Calculated properties

r2SCAN+rVV10 gives W2O3SBr4 (space group Cm) a volume of 24.9 Å³ per atom. Boltzmann equation in PET-MAD (on a structure that the potential relaxed and DFT didn't) gives ScGaF6 (space group #149) (temperature: 300) a direction-averaged lattice thermal conductivity at 300 K from the phonon BTE with a machine-learning interatomic potential of 7.30 W/(m K), a MLIP-BTE lattice thermal conductivity κL in the best-conducting direction at 300 K of 10.60 W/(m K), a MLIP-BTE phonon thermal conductivity at 300 K, minimised over all directions of 5.70 W/(m K), a ratio of largest to smallest principal lattice thermal conductivity at 300 K from the phonon Boltzmann equation with a machine-learnt potential of 1.87, a mean lattice contribution to the thermal conductivity at 300 K with all elements monoisotopic (Boltzmann equation, machine-learnt potential) of 7.30 W/(m K) and a mean frequency-normalised phonon linewidth at 300 K from MLIP-based Boltzmann transport of 2.1 %. r2SCAN+rVV10 with independent particles and HSE06's gap, where absorption reaches 1 per μm gives rocksalt AgCl (gap: HSE06, wavelength: 589, thickness: 500) (remark: by direct transitions alone, 2.21 eV above the indirect gap) a threshold energy hν for an absorption coefficient of 1 per micron of 4.62 eV. r2SCAN meta-GGA predicts that InZrS2 (space group #164) has a magnetization M of 0.00 μB per atom. r2SCAN meta-GGA gives ScHfBTe (space group #186) a ρ of 7.77 g/cm^3, a decomposition energy (negative if stable) of 231 meV atom⁻¹, a cohesive energy of 5.55 eV per atom and a density of states at the Fermi level of 0.23 per eV per atom. r2SCAN meta-GGA predicts that NaAsF6 (space group #87) (remark: without LO-TO splitting) has a maximum zone-center phonon frequency (no LO-TO splitting) of 677 cm⁻¹. DFT (PBEsol) predicts that Ta5Mo2B4C4 (space group #71) has a magnetization M of 0.00 μB per atom. r2SCAN+rVV10 gives MgTeO4 (space group Cmmm) a magnetization M of 0.00 μB per atom. Boltzmann equation in r2SCAN gives O3-NaRhO2 (space group #166) (temperature: 300, grain: 20) a directionally averaged lattice thermal conductivity κL at 300 K from the r2SCAN phonon BTE of 39.19 W/(m K), a minimum over directions of the lattice thermal conductivity κl at 300 K from r2SCAN Boltzmann transport of 9.13 W/(m K), a ratio of largest to smallest principal lattice thermal conductivity at 300 K from the phonon Boltzmann equation at the r²SCAN level of 5.94, a mean fractional phonon linewidth at T = 300 K from r²SCAN Boltzmann transport calculations of 1.0 %, a ratio of coherence conductivity κc to total lattice thermal conductivity κL at 300 K (BTE with the r2SCAN functional) of 0.0 % and a lattice contribution to the thermal conductivity κ_lat (300 K, 20 nm grains, r2SCAN) of 11.2 W/(m K). r2SCAN+rVV10 gives AgBiTe2 (space group #166) a ρ of 8.15 g/cm^3, a decomposition energy (negative if stable) of 12 meV atom⁻¹, a cohesive energy of 2.84 eV per atom and a density of states at the Fermi level of 0.03 per eV per atom. In experiments on AgBiTe2 (room-temperature phase, hexagonal), the density is 8.3 g/cm³ (298 K, not thermodynamically stable, X-ray). r2SCAN meta-GGA predicts that NaMgPO4 (space group #82) has a volume of 13.8 Å³ per atom. In experiments on NaMgPO4 (P212121), the volume is 10.93 Å³/atom (diffraction). HSE06 hybrid DFT gives K4TeS2 (space group #166) a theoretical lowest direct bandgap of 2.42 eV. r2SCAN meta-GGA predicts that La4Pt3Si (space group #31) has a formation enthalpy of -1.12 eV per atom. rev-vdW-DF2 predicts that cubic CsPbF3 (space group #221) has a formation enthalpy of -2.60 eV per atom. r2SCAN+rVV10 predicts that RbAu (space group #221) has a theoretical Kane energy EP of the lowest direct interband transition of 13.47 eV and a theoretical absorption onset relative to the band gap of 1.39 eV. r2SCAN+rVV10 predicts that SrMg5Sb4 (space group #164) has a ρ of 4.14 g/cm^3, a decomposition energy (negative if stable) of 8 meV atom⁻¹ and a cohesive energy of 2.92 eV per atom.